Calculated properties

At the HSE06 + SOC level, hole transport in indium titanate [Pnma] shows a highest power factor over relaxation time (300 K) of 19 ×10¹⁰ W/(m K² s), a highest power factor over relaxation time (600 K) of 23 ×10¹⁰ W/(m K² s) and a highest power factor over relaxation time (900 K) of 25 ×10¹⁰ W/(m K² s).
At the r2SCAN level, Au-197 Moessbauer spectrometry of Ca6PtAu [Amm2] shows a quadrupole splitting (Au) of 1.11 mm/s, a field gradient Vzz (Au) of 10.5 ×10²¹ V/m² and a field gradient's asymmetry (Au) of 0.01.
At the r2SCAN with HSE06 band edges level, the point defect O_F in SrCaNF [R3m] (under the most favorable growth conditions for the defect) (remark: further charges may be stable) shows a formation energy with Fermi level at valence band top (charge 0) of 1.21 eV and a formation energy with Fermi level at valence band top (charge -1) of 1.86 eV.
At the r2SCAN + SOC level, L10 NiCu [P4/mmm] shows a magnetic anisotropy constant of -0.37 MJ/m³ and a magnetic anisotropy energy of -0.051 meV per magnetic atom.
According to r2SCAN, Ba2IrO6 [P63mc] has a field gradient Vzz (Ir) of 2.44 ×10²¹ V/m², a field gradient's asymmetry (Ir) of 0.00, a quadrupole coupling size (Ir) of 48.1 MHz and a highest NQR line (Ir) of 24.0 MHz.
According to revTPSS, KSb [P21/c] has a lattice constant a of 7.235 Å, a lattice constant b of 7.002 Å, a lattice constant c of 13.501 Å and a cell angle β of 114.77 degrees. When it is measured, a = 7.156, b = 6.917, c = 13.355 Å (diffraction, on the paper's own axes).
At the HSE06 + SOC level, tetragonal BiOI [P4/nmm] shows a undoped conductivity over relaxation time (900 K) of 0.00015 ×10¹⁸ per Ω m s.
At the r2SCAN level, Sr6Ag2Au [P21/c] shows a field gradient Vzz (Au) of 5.01 ×10²¹ V/m², a field gradient's asymmetry (Au) of 0.62, a quadrupole coupling size (Au) of 66.3 MHz and a highest NQR line (Au) of 35.2 MHz.
At the r2SCAN + SOC level, TiFeAs [P4/nmm] shows an orbital moments (spins along c, Fe) of 0.054 μB, an orbital moments (spins along a, Ti) of -0.012 μB and an orbital moments (spins along a, Fe) of 0.055 μB.
At the HSE06 + SOC level, conduction electrons in Y2Zr8O19 [P-4m2] shows a Seebeck coefficient at 600 K (doping 1e+18 per cm³) of -510 μV/K, a Seebeck coefficient at 600 K (doping 1e+19 per cm³) of -313 μV/K and a Seebeck coefficient at 600 K (doping 1e+20 per cm³) of -130 μV/K.
According to r2SCAN + SOC, AuCrS2 [R-3m] has an orbital moments (spins along c, Cr) of -0.002 μB.
According to r2SCAN, Ba8RhPtAu2 [P2/m] has a field gradient Vzz (Pt) of -8.40 ×10²¹ V/m², a field gradient's asymmetry (Pt) of 0.55, a field gradient Vzz (Au) of 7.63 ×10²¹ V/m² and a field gradient's asymmetry (Au) of 0.47.
At the r2SCAN level, Ir-193 Moessbauer spectrometry of La2RhIr [Amm2] shows a quadrupole splitting (Ir) of 2.82 mm/s, a field gradient Vzz (Ir) of 18.1 ×10²¹ V/m² and a field gradient's asymmetry (Ir) of 0.27.
At the r2SCAN level, Ra3Ir(CN)3 [P63/m] shows a field gradient Vzz (C) of -5.30 ×10²¹ V/m².
According to HSE06 + SOC, the gallium nitride/InxAl1−xN (x = 0.25) heterojunction, strained to GaN (10−10) has an electron barrier from the first layer into the second of -0.013 eV and a theoretical second layer's gap of 3.526 eV.
According to r2SCAN + SOC, conduction electrons in defect spinel Zn2Ti3O8 has a Seebeck coefficient at 300 K (doping 1e+21 per cm³) of -32 μV/K.
At the r2SCAN+U level, A-site-ordered perovskite SmCu3Fe4O12 (evaluated at temperature T = 600 K) shows a four phonon percent of heat carrying phonons scattering of 9 and a tunnelling percent of conductivity of 18.
According to r2SCAN, V2Se9 [C2/c] has a mean spins by Hirshfeld partitioning (V) of 1.06 μB.
According to PBEsol on HSE06 bands, conduction electrons in R-niobium pentoxide (remark: Along at least one direction, the mobility isn't converged; The power factor isn't converged with the carriers' mesh of wavevectors) has an effective density of states at 300 K of 1.7 ×10¹⁹ per cm³, a modelled Seebeck coefficient at 1e18 per cm3 at 300 K of -410 μV/K, a modelled highest power factor at 300 K of 8.8 μW/(cm K²), an electronic permittivity of 4.40, a static permittivity of 20.7 and a highest phonon energy of 125 meV.
At the r2SCAN level, Ru-99 Moessbauer spectrometry of La8RuAg2C [P-1] shows a quadrupole coupling (Ru) of -0.29 mm/s, a field gradient Vzz (Ru) of -3.75 ×10²¹ V/m² and a field gradient's asymmetry (Ru) of 0.56.
At the r2SCAN + SOC level, Ag2CoSn3Se8 [R-3m] shows an orbital moments (spins along c, Ag) of 0.002 μB and an orbital moments (spins along a, Ag) of 0.002 μB.
At the r2SCAN level, MnNi2Pt9 [P4/mmm] shows a net magnetic moment of 0.7 μB/atom.
At the r2SCAN level, Ti6MnSe2 [P-62m] shows a spin wave stiffness of 479 meV Å² and an exchange stiffness of 3.3 pJ/m.
At the r2SCAN + SOC level, AuCrTe2 [R-3m] shows an orbital moments (spins along c, Te) of 0.025 μB, an orbital moments (spins along a, Cr) of 0.001 μB and an orbital moments (spins along a, Te) of 0.008 μB.
At the r2SCAN + SOC level, VAlB4 [Immm] shows an orbital moments (spins along [−0.59 1 0], V) of -0.011 μB.
According to r2SCAN with HSE06 band edges, Al on Hf's site in cotunnite HfO2 [Pnma] (in the growth that favours it most) has a formation energy with Fermi level in mid gap of 1.54 eV.
At the r2SCAN+rVV10 level, La6RhBr10 [P-1] shows an electron density of states mass of 7.7 m_e, an effective density of conduction states at 300 K of 5.4e+20 per cm³, a distance to the next conduction band of its spin of 0.05 eV, a hole mass of 1.8 m_e, a hole density of states mass of 1.6 m_e and an effective density of valence states at 300 K of 5.3e+19 per cm³.
At the r2SCAN + SOC level, V6Cr5Ni [Immm] shows an orbital moments (spins along b, Ni) of 0.011 μB and an orbital moments (spins along c, Ni) of 0.016 μB.
According to r2SCAN + SOC, Y3Mn2Co7 [R-3m] has an orbital moments (spins along c, Mn) of 0.003 μB and an orbital moments (spins along a, Mn) of 0.015 μB.
According to r2SCAN, the neutral point defect V_Ge in T2-phase Ta5GeB2 (Ge-rich regime) (remark: ends as B on Ge's site beside a vacancy of B) has a formation energy of 4.5 eV.
At the r2SCAN + SOC level, Ti8FeRh3 [P4/mmm] shows a magnetic anisotropy constant of 0.070 MJ/m³ and a magnetic anisotropy energy of 0.079 meV per magnetic atom.
At the r2SCAN level, CrON [C2/m] shows an electron mass (at 18° from a) of 2.3 m_e, an electron mass (along b) of 2.4 m_e and an electron mass (at 18° from the normal to the ab plane) of 6.6 m_e.